First-principles data

Crystal, Space group, System, Theory, Remark, Theoretical smallest direct gap [eV], expt.
SnSi4Ge5, R3m, +1.6% uniaxial strain along [0001], GFN1-xTB (tight binding), doubtful: the gap is so narrow that the bands may be crossed or inverted, 0.772, -
Zn3PbSSe2Te, Pm, -, PBE0, -, 2.828, -
cubic GaIn3P4, "P-43m, No. 215", uniaxial [110] strain of -1%, PBE0@PBE, -, 1.905, "In0.75Ga0.25P (P63mc): band gap 1.6 eV (nanostructure, 10 K, photoluminescence assigned to band-to-band emission)"
orthorhombic Al6GaPAs6, "Imm2, No. 44", -, DFT-r2SCAN, -, 1.765, -
cubic CsAu (caesium auride), "Pm-3m, No. 221", uniaxial [111] strain of -1.5%, DFT-HSE06, -, 1.207, -
PbB2GeO6, R-3, -1% biaxial strain in the (0001) plane, HSE06@PBE, -, 5.783, -
Zr2SSe3, -, sheet, HSE06@PBE, -, 1.724, -
monoclinic LaTaO4 (lanthanum orthotantalate), "P2/c, No. 13", -, DFT-PBEsol, -, 4.108, -
orthorhombic Ta2O5 (tantalum(V) oxide), "Pbam, No. 55", "-3% biaxial strain in (001), no Poisson relaxation", LAK, -, 3.609, "unstrained Ta2O5 (Amm2): band gap 4.0 eV (powder, diffuse reflectance)"
monoclinic PtZrS4, "P2/m, No. 10", "+1.6% biaxial strain in (100), no Poisson relaxation", DFT-HSE06, -, 1.795, -
K2Be2AsSb, P-6m2, -, LDA (VWN), -, 0.535, -
SnZnSSe, P-6m2, -, rev-vdW-DF2, -, 0.945, -
trigonal SnSi3C4, "P3m1, No. 156", +1.5% (0001) biaxial strain, GW (G₀W₀@PBEsol), -, 3.445, -
orthorhombic SnGe2N4, "Imma, No. 74", -0.75% (001) biaxial strain, DFT-PBE, -, 0.595, -
B4 magnesium selenide, -, -, GLLB-SC, -, 4.996, "MgSe (zincblende, F-43m): band gap 4.0 eV"
trigonal In4Se3S, "P3m1, No. 156", -, rSCAN, -, 0.774, -
rutile nickel difluoride, "P42/mnm, No. 136", -, DFT (LDA), -, 0.728, band gap 9.0 eV
monoclinic AlCu2ScO4, "C2/m, No. 12", -, r²SCAN0, -, 4.511, -
glaserite-type NaK3Se2O8, "P-3m1, No. 164", -, HSE06@PBE, -, 5.974, -
wurtzite gallium monoarsenide, -, -, GW (G₀W₀@LDA), -, 0.957, "GaAs (sphalerite, F-43m): band gap 1.42 eV (298 K)"
Si (elemental silicon), -, -, DFT (LDA), -, 2.537, smallest direct gap 3.48 eV
Li5NCl2, R-3m, -0.75% uniaxial strain along [1-100], DFT-HSE06, -, 3.216, -
rutile tin(IV) oxide, "P42/mnm, No. 136", -, mBJ, -, 2.502, band gap 3.6 eV (0 K)
tetragonal PbHfBa2O6, "P4/mmm, No. 123", -, r²SCAN+rVV10, -, 1.692, -
monoclinic Al6As2PSb3, "Cm, No. 8", +1.5% shear deformation between [100] and [010], HSE06@PBE, -, 1.024, -
orthorhombic Zn2MgO3, "Imm2, No. 44", +1.6% (001) biaxial strain, DFT (LDA), -, 1.660, "Zn2MgO3 (alloy, P63mc): band gap 3.99 eV (film, optical transmission)"
monoclinic SnGe2O6, "C2, No. 5", -, DFT-PBEsol, -, 2.685, -
trigonal LiInTe2 (lithium indium ditelluride), "P3m1, No. 156", +2.25% (0001) biaxial strain, B3LYP, -, 0.856, "unstrained LiInTe2 (chalcopyrite, I-42d): band gap 1.46 eV"
tetragonal Zr2PbBaO6, "P4/mmm, No. 123", -, B3LYP, -, 5.196, -
monoclinic GaAlSc2Mg2O8, "Pm, No. 6", -, DFT-r2SCAN, -, 4.385, -
orthorhombic Ca2SnO4 (dicalcium stannate), "Pbam, No. 55", uniaxial [001] strain of -0.5%, DFT-r2SCAN, -, 3.561, unstrained Ca2SnO4 (Pbam): band gap 5.05 eV
trigonal Zn5MgSe3Te3, "P3m1, No. 156", -, DFT-PBEsol, -, 0.667, -